DFT results

When alpha-Pb3V2O8 (C2) is calculated with r2SCAN+U, the bulk modulus is 38 GPa. In experiments on VOCl (Pmmn), the volume is 16.44 Å³/atom (diffraction). We ran r2SCAN+U on vanadium(III) oxychloride (I4/m, no. 87) and found that its V/N is 16 Å3/atom. We ran PBEsol on B$_4$Ba$_4$Be$_4$Cl$_2$IKO$_{18}$V$_2$ (P4$_2$nm, no. 102) and found that its V/N is 15 Å3/atom. We ran r2SCAN on the (01-12) surface of C$_2$NbSc$_2$Se (P-3m1, no. 164) and found that its work function φ is 3.6 eV. When the (0001) surface of O$_3$SbY (R-3, no. 148) is calculated with r2SCAN, the specific surface energy is 0.1 J m⁻². We ran r2SCAN+rVV10 on the (10-11) surface of At$_3$FrPb (R-3c, no. 167) and found that its specific surface energy is 0.2 J m⁻². When ordered In$_{1.75}$Al$_{0.25}$O$_3$ (P4$_2$/nmc, no. 137) is calculated with HSE06, the theoretical bandgap energy is 2.5 eV. We ran PBEsol, at 300 K with vibrations on Be$_5$Mg$_6$O$_{24}$Si$_6$Zn (P1, no. 1) and found that its finite-temperature volume V at 300 K (DFT-PBEsol, vibrations included) is 10.90 Å3/atom.